Simulation summary

With HSE06, we obtain for trititanium aluminide (Ti₃Al) in #194 a volume of 16 Å³ per atom. Experimentally, Ti3Al (P63/mmc) has a volume of 16.72 Å³/atom (300 K, diffraction). With r2SCAN, we obtain for Al₃N₂As in #119 (+1.5% biaxial strain parallel to (001)) a lowest zone-center optical phonon frequency (negative if imaginary) of 151.7 cm-1. With PBEsol, we obtain for Nb₁₀W in #12 a lowest zone-center optical phonon frequency (negative if imaginary) of 110.5 cm-1. Calculations on gamma-indium monoselenide in #160 (-1.2% biaxial strain parallel to (101̄0)) with HSE06+D3 yield a volume of 30 Å³ per atom. Calculations on Pb₂Bi₂Se₅ in #164 (lattice fixed to that of Pb₂Bi₂S₅) with rev-vdW-DF2 yield a density of states within about 0.4 eV of the Fermi energy of 0.374 states/eV per atom. Calculations on L12 trinickel silicide (-1% biaxial strain parallel to (110)) with MS-PBEl yield a theoretical band gap of 0.0 eV. In experiments on unstrained Ni3Si (Pm-3m), the band gap is 0 eV (metallic, no gap). With HISS, we obtain for HfTiW₂Si₂ in #38 a theoretical band gap of 0.0 eV. Calculations on HfMnAuRh in #216 with LAK yield a total magnetic moment per atom of 1.2 μB per atom. Calculations on CaCu2Al in R-3m with PBEsol yield a formation enthalpy of -0.2 eV/atom. Calculations on La₃Cu₃Sb₄ in #220 with PBEsol yield a median photon energy of the optical transitions of 2.085 eV. Calculations on platinum pernitride (PtN₂) in #205 with r2SCAN yield a direction-averaged hole mass m_h (harmonic mean) of 0.268 mₑ. With HSE06, we obtain for WMoRu₅Ir in #5 a theoretical band gap of 0.0 eV. With SCAN, we obtain for W₂Mo₂P₅As₃ in #8 (remark: doubtful: it includes the strain energy of another functional's geometry) a formation enthalpy of -0.3 eV/atom. Calculations on C₁₂H₄F₄Cl₂O₂ in #2 (P = 3 GPa) with LDA yield a theoretical band gap of 0.7 eV. Calculations on NaNbS₃ in #38 with RPA@r2SCAN (remark: doubtful: it includes the strain energy of another functional's geometry) yield a formation enthalpy of -1.0 eV/atom. Calculations on rock-salt barium sulfide (+2.4% biaxial strain parallel to (111)) with G0W0+BSE yield a refractive index at λ = 589 nm from the Bethe–Salpeter equation of 2.242. Measurements on unstrained BaS (Fm-3m) find a refractive index of 2.155 (at 589 nm). With r2SCAN, we obtain for calcium pentafluoroaluminate (CaAlF₅) in #71 (lattice fixed to that of CaCoF₅) a mean NN distance of 1.889 Å and a ⟨d_NN⟩ (Al site, 6-fold coordination) of 1.848 Å. With PET-OMat-S (machine-learned potential), we obtain for CF-type monocalcium aluminate (+3% biaxial strain parallel to (001)) a volume of 10 Å³ per atom. Experiment gives unstrained CaAl2O4 (P21/c) a volume of 12.73 Å³/atom (diffraction). Calculations on SmZn₂Ge₂ in #139 with PET-OMat-S (machine-learned potential) (remark: doubtful: it relaxed to a cell whose proportions differ from the given one's by over 8%; without LO-TO splitting) yield a highest phonon wavenumber at q = 0 (without LO–TO splitting) of 221 cm-1. Calculations on NaLiRaSnSe₄ in #82 with HSE06 yield a formation enthalpy of -1.3 eV/atom. With v2-sregTM, we obtain for Mn2SnPb3 in Fmm2 a density of states within about 0.2 eV of the Fermi energy of 0.714 states/eV per atom, a spin polarization ratio near the Fermi energy of -14.84 % and a highest spin moment of any atom of 3.094 μB. With rev-vdW-DF2, we obtain for CaPS₃ in #148 (+4.5% axial strain in the [11̄00] direction) a volume of 24 Å³ per atom. With PBEsol, we obtain for InAl3Sb4 in Fmmm a density of states within about 0.2 eV of the Fermi energy of 0.557 states/eV per atom. With PBEsol, we obtain for beta-beryllium oxide (-2% axial strain in the [100] direction) a volume of 7 Å³ per atom. As measured, unstrained BeO (P42/mnm) has a volume of 6.97 Å³/atom (diffraction). Calculations on SrPtZn4 in P-6m2 with SevenNet-l3i5 (machine-learned potential) yield a volume of 19 Å³ per atom. Calculations on Pb₃CdTe₄ in #166 (-2.4% biaxial strain parallel to (0001)) with HSE06 yield a theoretical band gap of 0.5 eV. With r2SCAN+rVV10, we obtain for BaCaMnO₄ in #107 (+0.5% axial strain in the [001] direction) (remark: doubtful) a direction-averaged hole mass m_h (harmonic mean) of 1.379 mₑ. Calculations on Mo2GaC in R3m with GAM yield a theoretical band gap of 0.0 eV. Measurements on Mo2GaC (P63/mmc) find a band gap of 0 eV (a metal, no gap). Calculations on BaNiCl6 in R-3m (at 1 GPa) with HSE06 yield a theoretical band gap of 1.0 eV. Calculations on Sr₂BaBN₃ in #123 with PBEsol yield a formation enthalpy of -0.9 eV/atom. With PET-OMat-S (machine-learned potential), we obtain for Ti₂FeGa in #216 (lattice fixed to that of Mn₂FeGa) a Hill shear modulus of 77.89 GPa, a Hill-averaged Young's modulus of 214.1 GPa, a C11 of 334.5 GPa, a C12 of 257.6 GPa, a C44 of 124.6 GPa and a Poisson's ratio from the Hill-averaged bulk and shear moduli of 0.374. Calculations on a two-dimensional (2D) nanosheet of cadmium bromide (CdBr₂) with HSE06 yield a theoretical direct band gap of 4.291 eV.